Simulation summary

At the Boltzmann equation in PET-OMat, on a structure that the potential relaxed and DFT didn't level, Sc<sub>2</sub>Si<sub>2</sub>O<sub>7</sub> (space group C2/m) (temperature: 300) shows a mean lattice thermal conductivity κ<sub>L</sub> at 300 K (BTE, machine learning potential) of 8.63 W/(m K), a lattice thermal conductivity (LTC) along the highest-LTC direction, MLFF-based BTE, 300 K of 9.77 W/(m K), a κ<sub>L</sub> along the lowest-κ direction at 300 K (MLIP, BTE) of 8.04 W/(m K), a max/min LTC anisotropy at 300 K (MLIP-BTE) of 1.21, a κ<sub>L</sub>,avg (300 K, isotopically pure, BTE, MLIP) of 8.65 W/(m K) and a mean ratio of phonon linewidth to phonon frequency at 300 K from the Boltzmann equation with MLIP force constants of 2.02 %. When it is measured, the thermal conductivity is 9.3 W/(m K) (polycrystal, 295 K, steady-state thermoreflectance).
At the Boltzmann equation in PET-MAD, on a structure that the potential relaxed and DFT didn't level, Ag<sub>4</sub>SiO<sub>4</sub> (space group P4<sub>2</sub>/n) (temperature: 300) shows a mean lattice thermal conductivity κ<sub>L</sub> at 300 K (BTE, machine learning potential) of 1.03 W/(m K), a lattice thermal conductivity (LTC) along the highest-LTC direction, MLFF-based BTE, 300 K of 1.15 W/(m K), a κ<sub>L</sub> along the lowest-κ direction at 300 K (MLIP, BTE) of 0.80 W/(m K), a max/min LTC anisotropy at 300 K (MLIP-BTE) of 1.44, a κ<sub>L</sub>,avg (300 K, isotopically pure, BTE, MLIP) of 1.03 W/(m K) and a mean ratio of phonon linewidth to phonon frequency at 300 K from the Boltzmann equation with MLIP force constants of 5.50 %.
According to Boltzmann equation in PET-MAD, on a structure that the potential relaxed and DFT didn't, ZnSrOSe (space group P6<sub>3</sub>mc) (temperature: 300) has a mean lattice thermal conductivity κ<sub>L</sub> at 300 K (BTE, machine learning potential) of 5.15 W/(m K), a lattice thermal conductivity (LTC) along the highest-LTC direction, MLFF-based BTE, 300 K of 5.95 W/(m K), a κ<sub>L</sub> along the lowest-κ direction at 300 K (MLIP, BTE) of 3.54 W/(m K), a max/min LTC anisotropy at 300 K (MLIP-BTE) of 1.68, a κ<sub>L</sub>,avg (300 K, isotopically pure, BTE, MLIP) of 5.26 W/(m K) and a mean ratio of phonon linewidth to phonon frequency at 300 K from the Boltzmann equation with MLIP force constants of 1.32 %.
At the Boltzmann equation in PET-OMat, on a structure that the potential relaxed and DFT didn't level, Y<sub>2</sub>EuO<sub>4</sub> (space group Fd-3m) (temperature: 300, grain: 20) (remark: without scattering by spins) shows a mean lattice thermal conductivity κ<sub>L</sub> at 300 K (BTE, machine learning potential) of 8.13 W/(m K), a lattice thermal conductivity (LTC) along the highest-LTC direction, MLFF-based BTE, 300 K of 8.13 W/(m K), a κ<sub>L</sub> along the lowest-κ direction at 300 K (MLIP, BTE) of 8.13 W/(m K), a max/min LTC anisotropy at 300 K (MLIP-BTE) of 1.00, a κ<sub>L</sub>,avg (300 K, isotopically pure, BTE, MLIP) of 8.15 W/(m K) and a κ<sub>L</sub> along a at 300 K (MLIP, BTE) of 8.13 W/(m K).
At the Boltzmann equation in PET-MAD, on a structure that the potential relaxed and DFT didn't level, ZnTiF6 (space group R-3) (temperature: 300) shows a mean lattice thermal conductivity κ<sub>L</sub> at 300 K (BTE, machine learning potential) of 3.01 W/(m K), a lattice thermal conductivity (LTC) along the highest-LTC direction, MLFF-based BTE, 300 K of 3.64 W/(m K), a κ<sub>L</sub> along the lowest-κ direction at 300 K (MLIP, BTE) of 2.69 W/(m K), a max/min LTC anisotropy at 300 K (MLIP-BTE) of 1.36, a κ<sub>L</sub>,avg (300 K, isotopically pure, BTE, MLIP) of 3.01 W/(m K) and a mean ratio of phonon linewidth to phonon frequency at 300 K from the Boltzmann equation with MLIP force constants of 4.85 %.
At the Boltzmann equation in PET-OMat, on a structure that the potential relaxed and DFT didn't level, MgMn<sub>2</sub>P<sub>2</sub>O<sub>8</sub> (space group P-1) (temperature: 300) (remark: without scattering by spins) shows a mean lattice thermal conductivity κ<sub>L</sub> at 300 K (BTE, machine learning potential) of 3.52 W/(m K), a lattice thermal conductivity (LTC) along the highest-LTC direction, MLFF-based BTE, 300 K of 4.19 W/(m K), a κ<sub>L</sub> along the lowest-κ direction at 300 K (MLIP, BTE) of 2.71 W/(m K), a max/min LTC anisotropy at 300 K (MLIP-BTE) of 1.54, a κ<sub>L</sub>,avg (300 K, isotopically pure, BTE, MLIP) of 3.53 W/(m K) and a κ<sub>L</sub> along a at 300 K (MLIP, BTE) of 3.81 W/(m K).
At the Boltzmann equation in PET-MAD, on a structure that the potential relaxed and DFT didn't level, GaSe (space group P6<sub>3</sub>/mmc) (temperature: 300) shows a mean lattice thermal conductivity κ<sub>L</sub> at 300 K (BTE, machine learning potential) of 21.61 W/(m K), a lattice thermal conductivity (LTC) along the highest-LTC direction, MLFF-based BTE, 300 K of 31.55 W/(m K), a κ<sub>L</sub> along the lowest-κ direction at 300 K (MLIP, BTE) of 1.75 W/(m K), a max/min LTC anisotropy at 300 K (MLIP-BTE) of 18.06, a κ<sub>L</sub>,avg (300 K, isotopically pure, BTE, MLIP) of 22.82 W/(m K) and a mean ratio of phonon linewidth to phonon frequency at 300 K from the Boltzmann equation with MLIP force constants of 0.70 %. As measured, GaSe (phase not stated) has a thermal conductivity of 9 W/(m K) (in the basal plane).
At the Boltzmann equation in PET-MAD, on a structure that the potential relaxed and DFT didn't level, ZrSiO<sub>4</sub> (space group I4<sub>1</sub>/amd) (temperature: 300) shows a mean lattice thermal conductivity κ<sub>L</sub> at 300 K (BTE, machine learning potential) of 23.35 W/(m K), a lattice thermal conductivity (LTC) along the highest-LTC direction, MLFF-based BTE, 300 K of 29.64 W/(m K), a κ<sub>L</sub> along the lowest-κ direction at 300 K (MLIP, BTE) of 20.20 W/(m K), a max/min LTC anisotropy at 300 K (MLIP-BTE) of 1.47, a κ<sub>L</sub>,avg (300 K, isotopically pure, BTE, MLIP) of 23.89 W/(m K) and a mean ratio of phonon linewidth to phonon frequency at 300 K from the Boltzmann equation with MLIP force constants of 0.79 %. Measurements on it find a thermal conductivity of 6.1 W/(m K) (zircon, ceramic).
According to Boltzmann equation in PET-MAD, on a structure that the potential relaxed and DFT didn't, GaMg<sub>2</sub>PN<sub>4</sub> (space group Pmn2<sub>1</sub>) (temperature: 300) has a mean lattice thermal conductivity κ<sub>L</sub> at 300 K (BTE, machine learning potential) of 39.99 W/(m K), a lattice thermal conductivity (LTC) along the highest-LTC direction, MLFF-based BTE, 300 K of 46.14 W/(m K), a κ<sub>L</sub> along the lowest-κ direction at 300 K (MLIP, BTE) of 32.17 W/(m K), a max/min LTC anisotropy at 300 K (MLIP-BTE) of 1.43, a κ<sub>L</sub>,avg (300 K, isotopically pure, BTE, MLIP) of 41.31 W/(m K) and a mean ratio of phonon linewidth to phonon frequency at 300 K from the Boltzmann equation with MLIP force constants of 0.58 %.
At the Boltzmann equation in PET-MAD, on a structure that the potential relaxed and DFT didn't level, InSb (space group F-43m) (temperature: 300, grain: 20) shows a mean lattice thermal conductivity κ<sub>L</sub> at 300 K (BTE, machine learning potential) of 16.47 W/(m K), a lattice thermal conductivity (LTC) along the highest-LTC direction, MLFF-based BTE, 300 K of 16.47 W/(m K), a κ<sub>L</sub> along the lowest-κ direction at 300 K (MLIP, BTE) of 16.47 W/(m K), a max/min LTC anisotropy at 300 K (MLIP-BTE) of 1.00, a κ<sub>L</sub>,avg (300 K, isotopically pure, BTE, MLIP) of 16.57 W/(m K) and a mean ratio of phonon linewidth to phonon frequency at 300 K from the Boltzmann equation with MLIP force constants of 0.98 %. Experiment gives it a thermal conductivity of 16 W/(m K) (300 K, lattice part).
According to Boltzmann equation in PET-OMat, on a structure that the potential relaxed and DFT didn't, Mn<sub>3</sub>Ca<sub>2</sub>O<sub>8</sub> (space group C2/m) (temperature: 300) has a mean lattice thermal conductivity κ<sub>L</sub> at 300 K (BTE, machine learning potential) of 13.30 W/(m K), a lattice thermal conductivity (LTC) along the highest-LTC direction, MLFF-based BTE, 300 K of 16.00 W/(m K), a κ<sub>L</sub> along the lowest-κ direction at 300 K (MLIP, BTE) of 8.91 W/(m K), a max/min LTC anisotropy at 300 K (MLIP-BTE) of 1.80, a κ<sub>L</sub>,avg (300 K, isotopically pure, BTE, MLIP) of 13.40 W/(m K) and a mean ratio of phonon linewidth to phonon frequency at 300 K from the Boltzmann equation with MLIP force constants of 0.92 %.
At the Boltzmann equation in PET-MAD, on a structure that the potential relaxed and DFT didn't level, Mg2GaAsN4 (space group Pmn21) (temperature: 300) shows a mean lattice thermal conductivity κ<sub>L</sub> at 300 K (BTE, machine learning potential) of 60.23 W/(m K), a lattice thermal conductivity (LTC) along the highest-LTC direction, MLFF-based BTE, 300 K of 67.00 W/(m K), a κ<sub>L</sub> along the lowest-κ direction at 300 K (MLIP, BTE) of 47.36 W/(m K), a max/min LTC anisotropy at 300 K (MLIP-BTE) of 1.41, a κ<sub>L</sub>,avg (300 K, isotopically pure, BTE, MLIP) of 62.24 W/(m K) and a mean ratio of phonon linewidth to phonon frequency at 300 K from the Boltzmann equation with MLIP force constants of 0.51 %.
At the Boltzmann equation in PET-MAD, on a structure that the potential relaxed and DFT didn't level, MgP2O6 (space group C2/c) (temperature: 300) shows a mean lattice thermal conductivity κ<sub>L</sub> at 300 K (BTE, machine learning potential) of 1.76 W/(m K), a lattice thermal conductivity (LTC) along the highest-LTC direction, MLFF-based BTE, 300 K of 1.85 W/(m K), a κ<sub>L</sub> along the lowest-κ direction at 300 K (MLIP, BTE) of 1.61 W/(m K), a max/min LTC anisotropy at 300 K (MLIP-BTE) of 1.15, a κ<sub>L</sub>,avg (300 K, isotopically pure, BTE, MLIP) of 1.76 W/(m K) and a mean ratio of phonon linewidth to phonon frequency at 300 K from the Boltzmann equation with MLIP force constants of 2.75 %.
At the Boltzmann equation in PET-MAD, on a structure that the potential relaxed and DFT didn't level, SiSeS (space group P21/c) (temperature: 300) shows a mean lattice thermal conductivity κ<sub>L</sub> at 300 K (BTE, machine learning potential) of 2.99 W/(m K), a lattice thermal conductivity (LTC) along the highest-LTC direction, MLFF-based BTE, 300 K of 5.51 W/(m K), a κ<sub>L</sub> along the lowest-κ direction at 300 K (MLIP, BTE) of 0.59 W/(m K), a max/min LTC anisotropy at 300 K (MLIP-BTE) of 9.35, a κ<sub>L</sub>,avg (300 K, isotopically pure, BTE, MLIP) of 3.08 W/(m K) and a mean ratio of phonon linewidth to phonon frequency at 300 K from the Boltzmann equation with MLIP force constants of 0.99 %.
At the Boltzmann equation in PET-MAD, on a structure that the potential relaxed and DFT didn't level, Ca2Zr3S8 (space group R-3m) (temperature: 300) shows a mean lattice thermal conductivity κ<sub>L</sub> at 300 K (BTE, machine learning potential) of 4.11 W/(m K), a lattice thermal conductivity (LTC) along the highest-LTC direction, MLFF-based BTE, 300 K of 4.49 W/(m K), a κ<sub>L</sub> along the lowest-κ direction at 300 K (MLIP, BTE) of 3.34 W/(m K), a max/min LTC anisotropy at 300 K (MLIP-BTE) of 1.35, a κ<sub>L</sub>,avg (300 K, isotopically pure, BTE, MLIP) of 4.14 W/(m K) and a mean ratio of phonon linewidth to phonon frequency at 300 K from the Boltzmann equation with MLIP force constants of 2.71 %.
At the Boltzmann equation in PET-OMat, on a structure that the potential relaxed and DFT didn't level, Al<sub>2</sub>MgO<sub>4</sub> (space group Fd-3m) (temperature: 300) shows a mean lattice thermal conductivity κ<sub>L</sub> at 300 K (BTE, machine learning potential) of 29.14 W/(m K), a lattice thermal conductivity (LTC) along the highest-LTC direction, MLFF-based BTE, 300 K of 29.14 W/(m K), a κ<sub>L</sub> along the lowest-κ direction at 300 K (MLIP, BTE) of 29.14 W/(m K), a max/min LTC anisotropy at 300 K (MLIP-BTE) of 1.00, a κ<sub>L</sub>,avg (300 K, isotopically pure, BTE, MLIP) of 29.50 W/(m K) and a mean ratio of phonon linewidth to phonon frequency at 300 K from the Boltzmann equation with MLIP force constants of 0.91 %. Measurements on it find a thermal conductivity of 14.6 W/(m K) (spinel, 298 K).
According to Boltzmann equation in PET-MAD, on a structure that the potential relaxed and DFT didn't, CdS (space group F-43m) (temperature: 300) has a mean lattice thermal conductivity κ<sub>L</sub> at 300 K (BTE, machine learning potential) of 13.66 W/(m K), a lattice thermal conductivity (LTC) along the highest-LTC direction, MLFF-based BTE, 300 K of 13.66 W/(m K), a κ<sub>L</sub> along the lowest-κ direction at 300 K (MLIP, BTE) of 13.66 W/(m K), a max/min LTC anisotropy at 300 K (MLIP-BTE) of 1.00, a κ<sub>L</sub>,avg (300 K, isotopically pure, BTE, MLIP) of 14.34 W/(m K) and a mean ratio of phonon linewidth to phonon frequency at 300 K from the Boltzmann equation with MLIP force constants of 1.02 %. Experiment gives CdS (P63mc) a thermal conductivity of 0.2 W/(cm K) (300 K).
At the Boltzmann equation in PET-MAD, on a structure that the potential relaxed and DFT didn't level, In<sub>2</sub>ZnGeP<sub>4</sub> (space group I-42m) (temperature: 300, grain: 20) shows a mean lattice thermal conductivity κ<sub>L</sub> at 300 K (BTE, machine learning potential) of 27.38 W/(m K), a lattice thermal conductivity (LTC) along the highest-LTC direction, MLFF-based BTE, 300 K of 27.67 W/(m K), a κ<sub>L</sub> along the lowest-κ direction at 300 K (MLIP, BTE) of 26.79 W/(m K), a max/min LTC anisotropy at 300 K (MLIP-BTE) of 1.03, a κ<sub>L</sub>,avg (300 K, isotopically pure, BTE, MLIP) of 28.21 W/(m K) and a mean ratio of phonon linewidth to phonon frequency at 300 K from the Boltzmann equation with MLIP force constants of 0.60 %.
At the Boltzmann equation in PET-MAD, on a structure that the potential relaxed and DFT didn't level, La<sub>5</sub>B<sub>2</sub>N<sub>6</sub> (space group C2/m) (temperature: 300) (remark: without scattering by electrons; metallic, and in good metals electrons carry most of the heat; the lattice part leaves out scattering by electrons, so may be too high) shows a mean lattice thermal conductivity κ<sub>L</sub> at 300 K (BTE, machine learning potential) of 5.73 W/(m K), a lattice thermal conductivity (LTC) along the highest-LTC direction, MLFF-based BTE, 300 K of 6.10 W/(m K), a κ<sub>L</sub> along the lowest-κ direction at 300 K (MLIP, BTE) of 5.39 W/(m K), a max/min LTC anisotropy at 300 K (MLIP-BTE) of 1.13, a κ<sub>L</sub>,avg (300 K, isotopically pure, BTE, MLIP) of 5.75 W/(m K) and a κ<sub>L</sub> along a at 300 K (MLIP, BTE) of 5.50 W/(m K).
According to Boltzmann equation in PET-MAD, on a structure that the potential relaxed and DFT didn't, TaZn<sub>2</sub>N<sub>3</sub> (space group Cmc2<sub>1</sub>) (temperature: 300) has a mean lattice thermal conductivity κ<sub>L</sub> at 300 K (BTE, machine learning potential) of 28.82 W/(m K), a lattice thermal conductivity (LTC) along the highest-LTC direction, MLFF-based BTE, 300 K of 31.25 W/(m K), a κ<sub>L</sub> along the lowest-κ direction at 300 K (MLIP, BTE) of 25.98 W/(m K), a max/min LTC anisotropy at 300 K (MLIP-BTE) of 1.20, a κ<sub>L</sub>,avg (300 K, isotopically pure, BTE, MLIP) of 30.41 W/(m K) and a mean ratio of phonon linewidth to phonon frequency at 300 K from the Boltzmann equation with MLIP force constants of 0.72 %.
At the Boltzmann equation in PET-MAD, on a structure that the potential relaxed and DFT didn't level, Cs<sub>2</sub>GeTe<sub>4</sub> (space group Pnma) (temperature: 300) shows a mean lattice thermal conductivity κ<sub>L</sub> at 300 K (BTE, machine learning potential) of 0.338 W/(m K), a lattice thermal conductivity (LTC) along the highest-LTC direction, MLFF-based BTE, 300 K of 0.47 W/(m K), a κ<sub>L</sub> along the lowest-κ direction at 300 K (MLIP, BTE) of 0.24 W/(m K), a max/min LTC anisotropy at 300 K (MLIP-BTE) of 1.99, a κ<sub>L</sub>,avg (300 K, isotopically pure, BTE, MLIP) of 0.34 W/(m K) and a mean ratio of phonon linewidth to phonon frequency at 300 K from the Boltzmann equation with MLIP force constants of 3.64 %.
According to Boltzmann equation in PET-OMat, on a structure that the potential relaxed and DFT didn't, Cr<sub>3</sub>AlMg<sub>2</sub>S<sub>8</sub> (space group R-3m) (temperature: 300) (remark: without scattering by spins) has a mean lattice thermal conductivity κ<sub>L</sub> at 300 K (BTE, machine learning potential) of 13.52 W/(m K), a lattice thermal conductivity (LTC) along the highest-LTC direction, MLFF-based BTE, 300 K of 13.56 W/(m K), a κ<sub>L</sub> along the lowest-κ direction at 300 K (MLIP, BTE) of 13.50 W/(m K), a max/min LTC anisotropy at 300 K (MLIP-BTE) of 1.00, a κ<sub>L</sub>,avg (300 K, isotopically pure, BTE, MLIP) of 13.69 W/(m K) and a κ<sub>L</sub> along a at 300 K (MLIP, BTE) of 13.50 W/(m K).
At the Boltzmann equation in PET-MAD, on a structure that the potential relaxed and DFT didn't level, BeCu<sub>2</sub>GeTe<sub>4</sub> (space group I-4) (temperature: 300) shows a mean lattice thermal conductivity κ<sub>L</sub> at 300 K (BTE, machine learning potential) of 13.02 W/(m K), a lattice thermal conductivity (LTC) along the highest-LTC direction, MLFF-based BTE, 300 K of 13.22 W/(m K), a κ<sub>L</sub> along the lowest-κ direction at 300 K (MLIP, BTE) of 12.64 W/(m K), a max/min LTC anisotropy at 300 K (MLIP-BTE) of 1.05, a κ<sub>L</sub>,avg (300 K, isotopically pure, BTE, MLIP) of 13.44 W/(m K) and a mean ratio of phonon linewidth to phonon frequency at 300 K from the Boltzmann equation with MLIP force constants of 1.23 %.
At the Boltzmann equation in PET-MAD, on a structure that the potential relaxed and DFT didn't level, Al4GeO8 (space group C2/m) (temperature: 300) shows a mean lattice thermal conductivity κ<sub>L</sub> at 300 K (BTE, machine learning potential) of 26.42 W/(m K), a lattice thermal conductivity (LTC) along the highest-LTC direction, MLFF-based BTE, 300 K of 41.11 W/(m K), a κ<sub>L</sub> along the lowest-κ direction at 300 K (MLIP, BTE) of 15.60 W/(m K), a max/min LTC anisotropy at 300 K (MLIP-BTE) of 2.64, a κ<sub>L</sub>,avg (300 K, isotopically pure, BTE, MLIP) of 26.81 W/(m K) and a mean ratio of phonon linewidth to phonon frequency at 300 K from the Boltzmann equation with MLIP force constants of 0.87 %.